Calculated properties

InGaPSb (R3m), +2.25% [0001] uniaxial strain, lateral dimensions fixed by GGA-PBEsol -> mean distance to the nearest neighbour 2.575 Å, shortest distance from In to its first shell of neighbours 2.563 Å, longest distance from In to its first shell of neighbours 2.746 Å
VNbS4 (Cmmm), +3% biaxial strain in the (001) plane, other dimensions held by GGA-PBE -> net moment 0.24 μB per atom
Ni4GeSi3 (R3), +1% biaxial strain in the (0001) plane by r²SCAN -> density of states within about 0.2 eV of the Fermi level 0.317 states/eV per atom, energy relative to the unstrained cell 1.892 meV/atom, mean in-plane stress, positive in tension 2.577 GPa
In5P3As2 (R3m) by r2SCAN+D3(BJ) -> volume 26.4 Å³ per atom
RhCo2Ni intermetallic (Pmm2) by vdW-DF-C09 -> energy of formation 0.04 eV per atom
Ni4AgCuBi2 intermetallic (Pm), fixed Ni4AgCuSn2 cell by r²SCAN -> density of states within about 0.2 eV of the Fermi level 0.626 states/eV per atom
Os (P63/mmc), +1% uniaxial strain along [11-20] by GGA-PBEsol -> calculated band gap 0.00 eV [experiment: unstrained Os (P63/mmc): band gap 0 eV (a metal, no gap)]
lanthanum yttrium platinum silicide (LaYPt4Si4) (Cmmm), [100] axis strained uniaxially by -1% by optB88-vdW -> density of states within about 0.2 eV of the Fermi level 0.376 states/eV per atom
titanium tin oxide (TiSn2O6) (C2) by r²SCAN (remark: doubtful) -> hole mass (harmonic mean over directions) 3.663 m_e
NbNiAl2 (Fm-3m), at 4.5 GPa by GGA-PBEsol -> volume 13.8 Å³ per atom
mercury zinc telluride (HgZnTe2) (R3m) by GGA-PBEsol -> lowest optical phonon at the zone centre (negative if imaginary) 27.36 cm⁻¹
indium(I) chloride (Cmcm), [010] axis strained uniaxially by +2.4% by GGA-PBEsol -> longest distance from In to its first shell of neighbours 3.414 Å, mean transverse strain -0.627 %
LiInO2 (I41/amd), +2% uniaxial strain along [001] by HSE06@PBE -> calculated smallest direct gap 4.010 eV
SrAl2TiO6 (Imm2) by rigid-ion Morse (force field) -> volume 10.4 Å³ per atom
rock-salt LaAs (Fm-3m) by RPBE (remark: doubtful) -> density of states within about 0.2 eV of the Fermi level 0.067 states/eV per atom
strontium tin hafnium oxide (Sr2SnHfO6) (P4/mmm) by SevenNet-0 (machine-learned potential) -> energy of formation -2.82 eV per atom